DFT results

* Au5 Co4 In1 in P4/mmm: r2SCAN (remark: doubtful: it relaxed to a cell whose proportions differ from the given one's by over 8%) mean atomic volume 15.8 Å³ per atom
* Hg3 Pb1 S1 Se3 in P3m1, -3% biaxial strain in the (0001) plane: PET-MAD-S 1.6+D3(BJ) (machine-learned potential) mean atomic volume 29.4 Å³ per atom
* F6 K2 La1 Na1 in I4/m, -1.5% biaxial strain in the (001) plane: HSE06 mean atomic volume 17.8 Å³ per atom
* C4H10O in P1, at 1.5 GPa: rVV10 mean atomic volume 6.8 Å³ per atom [experiment: C4H10O (P1) at ambient pressure: volume 7.99 Å³/atom (110 K, diffraction)]
* BiSe2 in P-1, at 4 GPa: r²SCAN+D3(BJ) mean atomic volume 26.2 Å³ per atom
* MoNi5 in P-62m, at 15 GPa: EAM (force field) mean atomic volume 10.7 Å³ per atom
* Ta1 Ti1 W2 in P42/mmc: r2SCAN mean atomic volume 16.4 Å³ per atom
* As4 Ga4 Hg1 S1 in R3m: r2SCAN mean atomic volume 23.3 Å³ per atom
* Ge1 Si10 Sn1 in P3m1: MS0 mean atomic volume 21.4 Å³ per atom
* Bi1 Ca1 P1 Sr2 in P4/mmm, at 1.5 GPa: HSE06 mean atomic volume 34.5 Å³ per atom
* Cu1 La1 Pb1 in P63mc, +0.75% biaxial strain in the (10-10) plane: PBEsol mean atomic volume 24.6 Å³ per atom
* Cu1 Ni3 Pt4 in P4/mmm, +1% uniaxial strain along [001]: PET-OMat-S (machine-learned potential) mean atomic volume 13.5 Å³ per atom
* InAl5As3P3 in P3m1, at 1.5 GPa: PBEsol mean atomic volume 22.0 Å³ per atom
* Rb2PuCl6 in P-3m1: PET-OMat-S (machine-learned potential) mean atomic volume 32.7 Å³ per atom [experiment: Rb2PuCl6 (P63mc): volume 31.11 Å³/atom (diffraction)]
* Co2 Ge2 Ni1 in P4/mbm, at 5 GPa: PBEsol mean atomic volume 11.5 Å³ per atom
* alpha-PbO in P4/nmm, -1% uniaxial strain along [100]: rVV10 mean atomic volume 20.8 Å³ per atom [experiment: unstrained PbO (P4/nmm): volume 19.83 Å³/atom (295 K, diffraction)]